DFT-LDA gives tetragonal lead titanium tin oxide (Pb2TiSnO6) (I4/m) (under biaxial strain of +1% in the (110) plane, other dimensions fixed) an avg. NN distance rNN of 2.096 Å, a distance from oxygen to the closest atom in its first coordination shell of 1.943 Å and a maximum first-shell O–neighbour separation r_max of 2.074 Å. DFT-LDA predicts that orthorhombic Co-Pt-Pd compound Co2PtPd (Pmmm) (biaxially strained by +0.75% in the (001) plane) has a net magnetic moment μ of 1.07 Bohr magnetons per atom. rSCAN predicts that rock-salt LiBr has a V/N of 20.7 Å3/atom. In the lab, it shows a volume of 20.81 Å³/atom (diffraction). WC predicts that orthorhombic In4SbBi3 (Pmma) (strained +6.75% in shear between [100] and [001]) (remark: doubtful) has an energy difference ΔE with respect to the unstrained lattice of 5.942 meV atom⁻¹. SevenNet-l3i5 (machine-learned potential) predicts that trigonal platinum nickel silicide (Pt4NiSi5) (P3m1) has a ΔEf of -0.55 eV per atom. GGA-PBEsol predicts that orthorhombic Ti2NF2I (Pmmm) has a V/N of 15.3 Å3/atom. PBE+U predicts that EuCu9Zn2 (P63/mmc) has a net magnetic moment μ of 0.60 Bohr magnetons per atom. GGA-PBE gives tetragonal cesium gold bromide (Cs2AuBr4) (I4/mmm) (remark: doubtful: it includes the strain energy of another functional's geometry) a ΔEf of -1.18 eV per atom. rev-vdW-DF2 gives trigonal HfSi3C2Ge2 (P3m1) a V/N of 15.5 Å3/atom. GGA-PBEsol predicts that MnFePdNi5 (P4/mmm) has a D_calc of 9.345 g/cc, an avg. NN distance rNN of 2.467 Å, a lattice parameter a of 3.580 Å, a lattice parameter c of 7.081 Å and a mean distance d_avg of the 12 nearest atoms from the Pd site of 2.571 Å. PBEsol+D3(BJ) predicts that hexagonal Cd3B2Ge3C2 (P-6m2) (pressurized to 3 GPa) has an average DOS within approximately ±0.2 eV of the Fermi level of 0.329 states/eV per atom. GGA-PBEsol predicts that hexagonal Ba-Al-Sn compound BaAlSn (P-6m2) (in the BaAlGe lattice) has a bulk modulus K of 73 GPa. GGA-PBEsol predicts that cubic Ti-Au compound TiAu (Pm-3m) (in the TiPt lattice) (remark: without LO-TO splitting) has a maximum zone-center phonon frequency (no LO-TO splitting) of 182 cm⁻¹. MEAM (force field) gives orthorhombic Mn-Fe-Ni compound MnFe2Ni9 (Cmmm) (under biaxial strain of +3% in the (100) plane, other dimensions fixed) an energy difference ΔE with respect to the unstrained lattice of 24.50 meV atom⁻¹ and an average in-plane normal stress (+ tensile, − compressive) of 10.76 GPa. r2SCAN meta-GGA predicts that monoclinic strontium manganese nickel oxide (Sr3MnNiO6) (C2/c) has a net magnetic moment μ of 0.45 Bohr magnetons per atom. DFT-LDA predicts that a sheet of Bi2SeTe2 has a CBM depth below vacuum of 4.69 eV. GGA-PBEsol predicts that orthorhombic BaCo2CO (Fmmm) has a net magnetic moment μ of 0.00 Bohr magnetons per atom. PBE+U gives tetragonal La2Ag2Ge3O10 (I4/mmm) a calculated lowest direct bandgap of 0.930 eV. GGA-PBEsol gives Pb6S3SeTe2 (P3m1) an electron band mass of 0.25 m_e. r2SCAN meta-GGA predicts that monoclinic hafnium zirconium nitride (Hf3ZrN4) (C2/m) (uniaxial [010] strain of +1.5%) has a lattice parameter a of 10.57 Å, a b-axis length of 3.249 Å, a lattice parameter c of 5.536 Å, a D_calc of 12.10 g/cc, an avg. NN distance rNN of 2.249 Å and a distance from nitrogen to the closest atom in its first coordination shell of 2.237 Å. SevenNet-0 (machine-learned potential) predicts that MgYAuPb (F-43m) (-1% biaxial strain in the (001) plane) has a V/N of 23.7 Å3/atom. GGA-PBEsol predicts that hexagonal Pd2Ge (P-62m) (+3% biaxial strain in the (0001) plane, other dimensions held) has an average DOS within approximately ±0.2 eV of the Fermi level of 0.237 states/eV per atom, an energy difference ΔE with respect to the unstrained lattice of 29.57 meV atom⁻¹ and an average in-plane normal stress (+ tensile, − compressive) of 10.13 GPa. GGA-PBE gives L12 Ag3In (under biaxial strain of +1.6% in the (111) plane, other dimensions fixed) an avg. NN distance rNN of 3.012 Å, a distance from silver to the closest atom in its first coordination shell of 3.012 Å and a maximum first-shell Ag–neighbour separation r_max of 3.043 Å. GGA-PBE gives hexagonal sodium niobium sulfide (NaNbS2) (P6_3/mmc) (biaxially strained by -1.5% in the (10-10) plane) a hole effective mass mh* harmonically averaged over directions of 0.642 m_e, an energy difference ΔE with respect to the unstrained lattice of 4.698 meV atom⁻¹ and an average in-plane normal stress (+ tensile, − compressive) of -2.606 GPa.